Computed values

BaSrZrNbO6 (F-43m, No. 216)
functional: DFT (PBEsol)
mean density of states in a window of roughly ±0.2 eV centred on EF: 0.203 states/eV per atom

ordered Zr0.25Ti0.75O2 (C222, No. 21), +2.4% isotropic strain within the (010) plane
functional: GFN1-xTB (tight binding)
V/N: 11.0 Å³/atom

ordered Sc0.5Ga0.5N (P4/mmm, No. 123), 6 GPa
functional: DFT (PBE)
shear modulus (VRH average): 143.2 GPa
VRH Young's modulus: 351.9 GPa
C11: 436.1 GPa
C12: 80.51 GPa
C13: 138.4 GPa
C33: 357.7 GPa

Mg3Cd3S4Se2 (Cm, No. 8), shear strain of +3.38% between the [010] and [001] directions
functional: AM05
reciprocal of the direction-averaged inverse hole effective mass: 0.495 m_e

VNbO4 (P-4m2), on the lattice of LuNbO4
functional: DFT (PBEsol)
magnetization M: 0.33 μB per atom

CrCuSeTe (P3m1)
functional: DFT (PBEsol)
V/N: 18.7 Å³/atom

ordered Cd0.2Zn0.8S (R3m, No. 160)
functional: r2SCAN meta-GGA
me*: 0.19 m_e

nickel (Ni) (Fm-3m, No. 225)
functional: CHGNet 0.3.0 (machine-learned potential)
V/N: 10.8 Å³/atom
experiment: volume 10.94 Å³/atom (293 K, diffraction)

MgCu2Zn2O5 (R3m, No. 160)
functional: DFT (PBE)
V/N: 12.1 Å³/atom

pyrochlore gadolinium stannate, under biaxial strain of -4.5% in the (001) plane, other dimensions fixed
functional: DFT (PBE)
largest single-site spin moment (m_max): 6.769 μB
strain energy: 75.22 meV per atom
average in-plane stress (tensile positive): -21.43 GPa
experiment: unstrained Gd2Sn2O7 (pyrochlore, Fd-3m): ordered moment 6 μB (for Gd, 0.1 K, powder neutron diffraction)

aluminum nitride (AlN) (P6_3/mmc, No. 194)
functional: PBEsol+D3
V/N: 8.4 Å³/atom
experiment: AlN (P63mc): volume 10.43 Å³/atom (diffraction)

4H-ZnS (P63mc)
functional: DFT (PBEsol)
calculated bandgap: 2.12 eV
experiment: band gap 3.85 eV (4H)

YLiOSe (P3m1, No. 156)
functional: r2SCAN meta-GGA
formation enthalpy: -2.42 eV per atom

lanthanum hexaboride (LaB6) (Pm-3m, No. 221)
functional: MS2
mean density of states in a window of roughly ±0.2 eV centred on EF: 0.131 states/eV per atom

Al4P3N (P-43m, No. 215)
functional: DFT (PBE)
lowest zone-centre optic mode frequency (negative when imaginary): 158.4 1/cm

strontium titanium oxide (SrTiO3) (R3m, No. 160), under biaxial strain of +2.25% in the (11-20) plane, other dimensions fixed
functional: DFT (PBE)
remark: doubtful: the cells may differ in a second way, such as a distortion that only some of them made, so their differences needn't come from the stated change; without LO-TO splitting
highest phonon wavenumber at q = 0 (without LO–TO splitting): 549 1/cm
experiment: unstrained SrTiO3 (cubic perovskite, Pm-3m): highest zone-centre phonon 546.1 cm⁻¹ (single crystal, 300 K, FTIR reflectivity)

VCr7Co4As12 (Pm)
functional: DFT (PBE)
V/N: 14.8 Å³/atom

3C-SiC (F-43m)
functional: DFT (PBEsol)
shear modulus (VRH average): 185.3 GPa
VRH Young's modulus: 434.9 GPa
C11: 388.9 GPa
C12: 138.4 GPa
C44: 241.0 GPa
experiment: shear modulus 168.3 GPa (β, cubic), Young's modulus 470 GPa (sphalerite), C11 395 GPa, C12 142 GPa (cubic), C44 256 GPa (zinc blende (3C, beta), quoted earlier experiment)

Zr4CAs4 (I4/mmm), -3.6% biaxial strain in the (001) plane
functional: PET-OMat-S (machine-learned potential)
V/N: 25.6 Å³/atom

tribarium tungstate (Ba3WO6) (R-3, No. 148)
functional: DFT (PBEsol)
me*: 1.01 m_e

In2BAlN4 (Cm, No. 8)
functional: SCAN
calculated minimum vertical band gap: 0.901 eV

ZrTaN2 (P-6m2, No. 187)
functional: SevenNet-0 (machine-learned potential)
lowest zone-centre optic mode frequency (negative when imaginary): 121.4 1/cm

BiIn2GaO6 (R3, No. 146)
functional: mBJ
calculated bandgap: 3.20 eV

BiSb3SeTe5 (Cm, No. 8)
functional: MACE-MPA-0+D3(BJ) (machine-learned potential)
lowest zone-centre optic mode frequency (negative when imaginary): 26.90 1/cm